First-principles data

We ran r²SCANh on a neutral v_{O} center in O3-sodium cobalt oxide (supercell of 28 atoms) and found that its calculated largest energy gap near the Fermi level is 2.382 eV and its calculated HOMO-LUMO energy gap ΔEHL is 2.382 eV.
We ran DFT-PBEsol on Al1 La1 O6 Y2 (R3, no. 146) and found that its calculated largest energy gap near the Fermi level is 4.054 eV and its calculated HOMO-LUMO energy gap ΔEHL is 4.054 eV.
We ran BLYP+D3(BJ) on S2 Se4 Sn3 (P3m1, no. 156) and found that its calculated largest energy gap near the Fermi level is 0.594 eV and its calculated HOMO-LUMO energy gap ΔEHL is 0.594 eV.
When Ge1 Si2 (C2/m, no. 12) is calculated with DFT-PBE, the calculated largest energy gap near the Fermi level is 0.576 eV and the calculated HOMO-LUMO energy gap ΔEHL is 0.576 eV.
We ran DFT-r2SCAN on a Ga_{Ge} center in Ca1 Ge1 Li2 O3 S1 (Cm, no. 8) (1 out of 4) and found that its calculated largest energy gap near the Fermi level is 4.246 eV and its calculated HOMO-LUMO energy gap ΔEHL is 0.000 eV.
When a neutral v_{N} center (site 3 of 6) in Al1 Ga2 N3 (Cm, no. 8) (supercell of 36 atoms) is calculated with B3LYP, the calculated largest energy gap near the Fermi level is 2.865 eV and the calculated HOMO-LUMO energy gap ΔEHL is 0.000 eV. In experiments on Al1 Ga2 N3 (alloy, P63mc), the band gap is 4.09 eV (film, photoluminescence peak).
We ran PBEsol+D3 on a Ge_{In} center in Al1 Ga1 In1 P3 (P3m1, no. 156) (1 out of 4) and found that its calculated largest energy gap near the Fermi level is 0.909 eV and its calculated HOMO-LUMO energy gap ΔEHL is 0.000 eV.
We ran r²SCAN+rVV10 on In2 N7 S1 Sc2 Y4 (I4mm, no. 107) (middle dopant pair) and found that its calculated largest energy gap near the Fermi level is 0.601 eV and its calculated HOMO-LUMO energy gap ΔEHL is 0.000 eV.